Computed values

Within r2SCAN, TiMn$_{2}$ (space group Fd-3m) (non-spin-polarized) is found to have a shear modulus of 31.5 GPa and a Young's modulus of 90.4 GPa. Measurements on TiMn2 (P63/mmc) find a Young's modulus of 217 GPa (micro-indentation at room temperature).

Fe$_{2}$CuBe$_{2}$Al (space group P4/mmm) was studied in r2SCAN, where its shear modulus equals 81 GPa and its Young's modulus equals 204 GPa.

Within r2SCAN, Mn2Ni3Ga (space group P63/mmc) is found to have a shear modulus of 74 GPa and a Young's modulus of 191 GPa.

V$_{6}$InSn (space group Amm2) was studied in r2SCAN, where its shear modulus equals 69 GPa and its Young's modulus equals 173 GPa.

CuNiGeO$_{4}$ (space group Imma) was studied in r2SCAN+U, where its shear modulus equals 75 GPa and its Young's modulus equals 198 GPa.

BaCaPb$_{2}$Sn$_{2}$ (space group R-3m) was studied in r2SCAN, where its shear modulus equals 21 GPa and its Young's modulus equals 52 GPa.

Within r2SCAN, Mn3CTe (space group P-4m2) is found to have a shear modulus of 43 GPa and a Young's modulus of 108 GPa.

Within r2SCAN+U, double perovskite NiMnSc$_{2}$O$_{6}$ is found to have a shear modulus of 95 GPa and a Young's modulus of 246 GPa.